We ran r2SCAN meta-GGA on Ga5FeU (space group P4/mmm) (+1% [110] uniaxial strain) (remark: doubtful) and found that its theoretical Eg is 0.0 eV. In experiments on unstrained Ga5FeU (P4/mmm), the band gap is 0 eV (a metal, no gap). We ran HSE06 hybrid DFT on Sc3SnO2 (space group P63/mmc) and found that its theoretical Eg is 0.0 eV. When CH7P7O4 (space group Pc) (+1% biaxial strain in the (100) plane) is calculated with HSE06+D3, the theoretical Eg is 1.9 eV. When ReNa3O4 (space group Imm2) is calculated with HSE06 hybrid DFT, the theoretical Eg is 3.2 eV. When WSSe (space group R3m) is calculated with HISS, the theoretical Eg is 1.4 eV. In the lab, WSSe (P3m1) shows an optical gap of 1.9 eV (film, 1 layer, 0 K, photoluminescence). We ran HSE06 hybrid DFT on Al2Ga2S5Se (space group C2) (-1.5% biaxial strain in the (001) plane) and found that its theoretical Eg is 2.0 eV. We ran DFT-LDA on MnNiSeS (space group Pmm2) (+2% uniaxial strain along [010]) and found that its theoretical Eg is 0.0 eV. We ran DFT (PBEsol) on HgI (space group P63mc) (at 0.5 GPa) and found that its theoretical Eg is 0.0 eV. Experimentally, HgI (I4/mmm) has a band gap of 2.37 eV (at 300 K, by optical absorption, on a single crystal). We ran r2SCAN meta-GGA on CuCo5MoTa (space group P4/mmm) and found that its theoretical Eg is 0.0 eV. We ran DD-PBE0 on GaSr2BaO4F (space group I4/mcm) and found that its theoretical Eg is 6.6 eV. We ran r2SCAN meta-GGA on Ruddlesden–Popper Ti2Sr3O7 (space group I4/mmm) (-1.5% equibiaxial strain in (110)) and found that its theoretical Eg is 2.3 eV. In the lab, unstrained Ti2Sr3O7 (I4/mmm) shows a band gap of 3.44 eV (powder, 295 K, diffuse reflectance). We ran r2SCAN+D3(BJ) on HfTe (space group P4/nmm) and found that its theoretical Eg is 0.0 eV. We ran HLE17 on Ga4Mn3 (space group Immm) and found that its theoretical Eg is 0.0 eV. We ran B1WC on As4N6O (space group Pnnm) (constrained to the P4N6O lattice) and found that its theoretical Eg is 3.6 eV. We ran HSE06 hybrid DFT on Hg3Sc2Sb4 (space group P-43m) (+1.2% [110] uniaxial strain) and found that its theoretical Eg is 0.9 eV. When OsTlI6 (space group R-3m) is calculated with r2SCAN meta-GGA, the theoretical Eg is 0.0 eV. We ran DD-RSH-CAM on TiHfPb2O6 (space group P4/mmm) (P4/mmm atomic arrangement with 67% mixed pairs) and found that its theoretical Eg is 3.7 eV. We ran r2SCAN meta-GGA on GaAgSe2O8 (space group C2/m) and found that its theoretical Eg is 1.6 eV. We ran r2SCAN meta-GGA on Ni3Fe8Mn (space group Pmmm) (constrained to the MnFe8Pd3 lattice) and found that its theoretical Eg is 0.0 eV. We ran DFT (PBEsol) on AuPtCu7 (space group Imm2) ((100)-plane biaxial strain: +2.4%, cell clamped out of plane) and found that its theoretical Eg is 0.0 eV. When AlZnAgSe3 (space group Cm) (Cm atomic arrangement with 57% mixed pairs) is calculated with DSH, the theoretical Eg is 2.0 eV. When YLaAsSb (space group R3m) is calculated with HSE06 hybrid DFT, the theoretical Eg is 0.0 eV. We ran DFT (PBEsol) on NiMn3Hf2 (space group R-3m) and found that its theoretical Eg is 0.0 eV. When hcp Fe (space group P63/mmc) (+1% uniaxial strain along [1-100]) is calculated with optB88-vdW, the theoretical Eg is 0.0 eV. Experimentally, unstrained Fe (phase not stated) has a band gap of 0 eV (a metal, no gap).